DFT results

- LiH (Fm-3m): PBEsol G_Hill 45.33 GPa, Hill-averaged Young's modulus 97.06 GPa, elastic modulus C11 92.06 GPa, elastic modulus C12 10.42 GPa, elastic modulus C44 48.57 GPa, frequency of the highest optical mode at Γ in the computed cell 1058 cm^-1; vs experimental value: shear modulus = 35.6 GPa (powder, ultrasonic pulse-echo), Young's modulus = 77.6 GPa (powder, ultrasonic pulse-echo), C11 = 67.2 GPa (B1, single crystal, 298 K), C12 = 15.4 GPa (single crystal, 298 K, 7Li isotope, adiabatic), C44 = 45.9 GPa (single crystal, 298 K, 7Li isotope, adiabatic)
- NScZr (P3m1, #156): PET-OMAD-S (machine-learned potential) G_Hill 42.83 GPa, Hill-averaged Young's modulus 114.7 GPa, elastic modulus C11 240.8 GPa, elastic modulus C12 58.06 GPa, elastic modulus C13 62.02 GPa, elastic modulus C33 225.4 GPa
- Sc3MoRu2 (P4/mmm): PET-OMAD-S (machine-learned potential) G_Hill 42.14 GPa, Hill-averaged Young's modulus 114.1 GPa, elastic modulus C11 199.4 GPa, elastic modulus C12 109.3 GPa, elastic modulus C13 98.31 GPa, elastic modulus C33 168.4 GPa
- HgMg₃O₄ (Pmmm, #47): LDA G_Hill 67.52 GPa, Hill-averaged Young's modulus 177.9 GPa, ν (Hill average) 0.318, isotropic aggregate V_P 6.152 km/s, polycrystalline transverse sound velocity 3.181 km/s, Debye temperature derived from elastic moduli 484.2 K
- Bi₂SSb₂SeTe₄ (P2/m, #10): PET-OMat-S+D3(BJ) (machine-learned potential) G_Hill 17.90 GPa, Hill-averaged Young's modulus 45.81 GPa, frequency of the highest optical mode at Γ in the computed cell 184.0 cm^-1, mixing enthalpy with respect to P2/m BiSbSeTe₂ and P2/m BiSbSTe₂ 4.930 meV/atom, ν (Hill average) 0.280
- CaMgAgLa (F-43m): PET-OMat-S (machine-learned potential) G_Hill 15.58 GPa, Hill-averaged Young's modulus 40.70 GPa, elastic modulus C11 47.06 GPa, elastic modulus C12 28.93 GPa, elastic modulus C44 22.39 GPa, ν (Hill average) 0.306
- AlInMg₅ (P4/mmm, #123): PBEsol G_Hill 18.32 GPa, Hill-averaged Young's modulus 47.70 GPa, elastic modulus C11 68.58 GPa, elastic modulus C12 17.78 GPa, elastic modulus C13 33.94 GPa, elastic modulus C33 52.53 GPa
- B₂InLuO₆ (R3̄, #148): MACE-MPA-0 (machine-learned potential) G_Hill 65.46 GPa, Hill-averaged Young's modulus 170.3 GPa, elastic modulus C11 275.5 GPa, elastic modulus C12 113.7 GPa, elastic modulus C13 92.49 GPa, elastic modulus C33 175.8 GPa
- Al₂As₂BiIn (P3m1, #156): SevenNet-0 (machine-learned potential) G_Hill 15.70 GPa, Hill-averaged Young's modulus 42.41 GPa, elastic modulus C11 71.10 GPa, elastic modulus C12 35.95 GPa, elastic modulus C13 34.45 GPa, elastic modulus C33 72.69 GPa
- Al₆Ni₃Rh (Amm2, #38): MACE-MPA-0 (machine-learned potential) G_Hill 39.13 GPa, Hill-averaged Young's modulus 108.3 GPa, frequency of the highest optical mode at Γ in the computed cell 386.9 cm^-1, mixing enthalpy with respect to I4/mmm Ni₂Al₃ and I4/mmm Rh₂Al₃ 11.22 meV/atom, ν (Hill average) 0.384, isotropic aggregate V_P 6.076 km/s
- Co₆Ga₂Sc₃Ti (Immm, #71): PET-OMat-S (machine-learned potential) G_Hill 63.45 GPa, Hill-averaged Young's modulus 165.3 GPa, frequency of the highest optical mode at Γ in the computed cell 322.3 cm^-1, mixing enthalpy with respect to Fm3̄m ScTiCo₂ and Fm3̄m ScGaCo₂ -5.754 meV/atom, ν (Hill average) 0.302, isotropic aggregate V_P 5.706 km/s
- LaRh₂Zn₄ (I4/mmm, #139): MACE-MPA-0 (machine-learned potential) G_Hill 35.57 GPa, Hill-averaged Young's modulus 95.86 GPa, elastic modulus C11 151.1 GPa, elastic modulus C12 100.3 GPa, elastic modulus C13 60.26 GPa, elastic modulus C33 198.4 GPa
- PbSe₅Sn₄ (C2/m, #12): PBEsol G_Hill 31.70 GPa, Hill-averaged Young's modulus 79.78 GPa, ν (Hill average) 0.258, isotropic aggregate V_P 3.812 km/s, polycrystalline transverse sound velocity 2.176 km/s, Debye temperature derived from elastic moduli 240.8 K
- CuGaMg₂Te₄ (I4̄2m, #121): r²SCAN G_Hill 18.33 GPa, Hill-averaged Young's modulus 48.36 GPa, elastic modulus C11 59.06 GPa, elastic modulus C12 36.74 GPa, elastic modulus C13 36.54 GPa
- GaIrV (P6̄2m, #189): MACE-MPA-0 (machine-learned potential) G_Hill 65.71 GPa, Hill-averaged Young's modulus 176.8 GPa, elastic modulus C11 317.1 GPa, elastic modulus C12 185.2 GPa, elastic modulus C13 109.4 GPa, elastic modulus C33 287.2 GPa
- As₂Sr₂Zn (P3m1, #156): PET-OMat-S (machine-learned potential) G_Hill 16.77 GPa, Hill-averaged Young's modulus 42.64 GPa, elastic modulus C11 68.75 GPa, elastic modulus C12 22.81 GPa, elastic modulus C13 14.25 GPa, elastic modulus C33 46.48 GPa
- Ag₂CaS₄Si (I222, #23): MACE-MPA-0 (machine-learned potential) G_Hill 12.27 GPa, Hill-averaged Young's modulus 33.77 GPa, frequency of the highest optical mode at Γ in the computed cell 478.0 cm^-1, ν (Hill average) 0.376, isotropic aggregate V_P 3.924 km/s, polycrystalline transverse sound velocity 1.747 km/s
- TiZrW2N4 (Amm2): PET-OMAD-S (machine-learned potential) G_Hill 196.3 GPa, Hill-averaged Young's modulus 482.4 GPa, ν (Hill average) 0.229, isotropic aggregate V_P 7.031 km/s, polycrystalline transverse sound velocity 4.170 km/s, Debye temperature derived from elastic moduli 630.9 K
- CHfTi₂ (Cmmm, #65): PET-OMAD-S (machine-learned potential) G_Hill 82.02 GPa, Hill-averaged Young's modulus 199.8 GPa, ν (Hill average) 0.218, isotropic aggregate V_P 5.401 km/s, polycrystalline transverse sound velocity 3.242 km/s, Debye temperature derived from elastic moduli 430.8 K
- CaAl2TiO6 (R-3): rigid-ion Morse (force field) G_Hill 62.12 GPa, Hill-averaged Young's modulus 160.6 GPa, elastic modulus C11 317.9 GPa, elastic modulus C12 129.4 GPa, elastic modulus C13 70.23 GPa, elastic modulus C33 129.4 GPa
- PdTi₂V (P4₂/mmc, #131): PET-MAD-S 1.6 (machine-learned potential) G_Hill 67.03 GPa, Hill-averaged Young's modulus 174.3 GPa, elastic modulus C11 240.9 GPa, elastic modulus C12 83.74 GPa, elastic modulus C13 101.8 GPa, elastic modulus C33 255.3 GPa
- AlAs₂GaIn₃Sb₃ (Cm, #8): MACE-MPA-0+D3(BJ) (machine-learned potential) G_Hill 21.24 GPa, Hill-averaged Young's modulus 56.09 GPa, frequency of the highest optical mode at Γ in the computed cell 310.4 cm^-1, mixing enthalpy with respect to Cm Ga₄AlAs₂Sb₃ and Cm In₄AlAs₂Sb₃ 2.510 meV/atom, ν (Hill average) 0.320, Vickers hardness predicted by an empirical model 3.208 GPa
- GaLi₅O₄ (P2/m, #10): PBEsol G_Hill 62.51 GPa, Hill-averaged Young's modulus 157.1 GPa, ν (Hill average) 0.257, isotropic aggregate V_P 7.487 km/s, polycrystalline transverse sound velocity 4.285 km/s
- As₃Sc₄Se (Cmmm, #65): MACE-MPA-0 (machine-learned potential) G_Hill 58.11 GPa, Hill-averaged Young's modulus 140.1 GPa, ν (Hill average) 0.206, isotropic aggregate V_P 5.672 km/s, polycrystalline transverse sound velocity 3.453 km/s, Debye temperature derived from elastic moduli 414.3 K